Simulation summary

half-Heusler AgMgAs was studied in HSE, where its calculated band gap equals 0.17 eV. Within r²SCAN+rVV10, ZnCl2O8 (space group P2_1/c) is found to have a calculated band gap of 5.02 eV. simmonsite (AlLiNa2F6) was studied in r²SCAN+rVV10, where its calculated band gap equals 8.58 eV. NaSbS2 (space group Cc) was studied in HSE, where its calculated band gap equals 1.66 eV. In the lab, NaSbS2 (monoclinic, C2/c) shows a band gap of 1.73 eV (powder, 300 K, UV-Vis diffuse reflectance). Within HSE06+D3, CdHg2Cl4 (space group C2/m) is found to have a calculated band gap of 3.93 eV. beta-cuprous iodide (space group P-3m1) was studied in HSE, where its calculated band gap equals 3.00 eV. Measurements on CuI (zincblende, F-43m) find a band gap of 3.1 eV. Within HSE, LuBaLiF6 (space group P312) is found to have a calculated band gap of 8.83 eV. Within HSE, TmAgGe2S4 (space group Cm) (remark: 4f levels left out) is found to have a calculated band gap of 0.99 eV. Be2Ba7O6Te3 (space group R-3m) was studied in r²SCAN, where its calculated band gap equals 2.84 eV. Within DD-r²SCANH with spin-orbit coupling, double perovskite NbInCa2O6 is found to have a calculated band gap of 5.99 eV. Within r²SCAN+rVV10, Ta4PTe4 (space group Pmmn) is found to have a calculated band gap of 0.00 eV. Within HSE, HgCuTlI4 (space group I-4) is found to have a calculated band gap of 2.33 eV. Within r²SCAN+rVV10, Rb4Sb2O5 (space group P2_1/m) is found to have a calculated band gap of 2.70 eV. PdV2 (space group P4/nmm) was studied in GGA-PBEsol, where its calculated band gap equals 0.00 eV. Within rev-vdW-DF2, NaH (space group P63/mmc) is found to have a calculated band gap of 3.38 eV. Within HSE, 1T-Sc2CCl2 is found to have a calculated band gap of 1.64 eV. Cu6GeWS8 (space group F-43m) was studied in HSE, where its calculated band gap equals 1.68 eV. Within r²SCAN+rVV10, VO(PO4) (space group P4/nmm) is found to have a calculated band gap of 1.73 eV. AgRhC2O6 (space group P6_3/m) was studied in HSE, where its calculated band gap equals 3.46 eV. Within r²SCAN+rVV10, Si6ICl2 (space group C2/m) is found to have a calculated band gap of 1.19 eV. Within r²SCAN, Ca4Rh3H12 (space group Im-3m) is found to have a calculated band gap of 0.00 eV. Within HSE, tantalum dioxybromide (TaO2Br) (space group Cmcm) is found to have a calculated band gap of 2.80 eV. Within r²SCAN+U, Mn5(HPO4)2(PO4)2·4H2O (space group C2/c) is found to have a calculated band gap of 3.93 eV. lithium zinc thiophosphate (LiZnPS4) (space group I-4) was studied in G0W0 with spin-orbit coupling, where its calculated band gap equals 4.57 eV. In experiments on it, the band gap is 3.38 eV (powder, optical gap).